First-principles data

TM gives MgHgGe2P4 (No. 82) (-1.2% uniaxial deformation along [001]) a harmonic average of the effective mass of holes over crystal directions of 0.294 m_0, a total energy per atom referenced to zero strain of 1.172 meV per atom and a σ (uniaxial, tension positive) of -0.559 GPa.
PBEsol gives MnP-type zirconium monotelluride (shear strain of +3% between the [010] and [001] directions) an electronic DOS in a window of about ±0.2 eV centered on the Fermi energy of 0.411 states/eV per atom, a total energy per atom referenced to zero strain of 3.282 meV per atom and a σ_shear of 1.467 GPa.
r2SCAN predicts that Co4AuSn5 (P4/mmm) has an optical reflectivity at a wavelength of 589 nm of 59.97 % and an optical constant n at 193 nm of 1.082.
HSE06 predicts that Ca2WSeO8 (No. 13) (+2.25% uniaxial deformation along [100]) has a mean atomic volume of 13.0 Å³ per atom.
HSE06+D3(BJ) gives C2H6Zn (No. 14) a CBM effective mass of 1.05 m_0.
HISS gives Nb3TiGe2Sn2 (No. 156) a mean atomic volume of 19.2 Å³ per atom.
HSE06 gives In3Al3P4As2 (No. 156) (+1% (0001) biaxial strain) a calculated smallest valence-to-conduction band gap at the same k-point of 1.756 eV and a harmonic average of the effective mass of holes over crystal directions of 0.287 m_0.
HSE06 predicts that Pb4MnSe2Te3 (No. 107) (-1.2% (001) biaxial strain) (remark: not the ground state) has a strain component in the direction normal to (001) of 0.220 %.
r2SCAN+D3(BJ) predicts that Hf2Zr2NbS10 (No. 156) (under 2 GPa pressure) has a volume strain ε_V of -4.762 %.
PBEsol gives cubic lead(II) titanate a harmonic average of the effective mass of holes over crystal directions of 0.414 m_0 and a median optical transition energy of 5.056 eV.
r2SCAN gives CaAg4P2 (Cmmm) an optical reflectivity at a wavelength of 589 nm of 46.45 %, an optical constant n at 589 nm of 2.867, a 589 nm extinction coefficient of 2.542, an optical constant n at 193 nm of 1.345 and a 193 nm extinction coefficient of 1.640.
PET-OMat-S (machine-learned potential) predicts that Mn3Fe2Pt (No. 156) (remark: not the ground state) has a ΔH_f of 0.05 eV/atom.
PBE0 predicts that RbMg2Zn2As3 (P-4m2) has a calculated smallest valence-to-conduction band gap at the same k-point of 2.381 eV.
MACE-MPA-0 (machine-learned potential) gives Sr3Sc2O7 (I4/mmm) (+0.75% biaxial strain in the (001) plane) a total energy per atom referenced to zero strain of 1.151 meV per atom and an average of the two in-plane principal stresses (tension taken as positive) of 1.637 GPa.
SevenNet-0+D3(BJ) (machine-learned potential) gives LuGaO3 (No. 74) (remark: without LO-TO splitting) a highest phonon wavenumber at q = 0 (without LO–TO splitting) of 683 1/cm.
LDA predicts that Rb2MgHgF6 (No. 225) has a mean atomic volume of 14.9 Å³ per atom.
r2SCAN+D3(BJ) gives gray As (R-3m) (+1% uniaxial strain along [1-100]) a total energy per atom referenced to zero strain of 0.542 meV per atom and a σ (uniaxial, tension positive) of 0.938 GPa.
LDA gives Cd3MgS2Se2 (No. 65) (-0.5% uniaxial deformation along [010]) a calculated band gap E_g of 0.00 eV.
MS-PBEl gives SrP (P63/mmc) (started as wurtzite) an electronic DOS in a window of about ±0.2 eV centered on the Fermi energy of 1.665 states/eV per atom and a mean Fermi velocity ⟨v_F⟩ of 1.835 10⁵ m/s.
r2SCAN predicts that YIrP (No. 187) has a bulk elastic modulus of 147 GPa.
PBEsol predicts that UIrSi (No. 62) (+1% (001) biaxial strain) has a calculated band gap E_g of 0.00 eV.
r2SCAN gives Ni2CuIn (P4/mmm) an elastic tensor component C33 of 206.3 GPa, an elastic tensor component C44 of 104.9 GPa, a ν_H of 0.315, a polycrystalline longitudinal sound velocity of 5.160 km/s, a speed of sound (shear waves, polycrystal) of 2.683 km/s and a Debye temperature from elastic constants of 380.6 K.
r2SCAN+D3(BJ) gives dibarium stannate (No. 70) a ΔH_f of -2.56 eV/atom.
AK13 gives tetragonal yttrium orthoniobate (No. 88) a calculated smallest valence-to-conduction band gap at the same k-point of 4.469 eV. Experimentally, YNbO4 (C2/c) has a band gap of 4.1 eV (powder, absorption edge and luminescence excitation).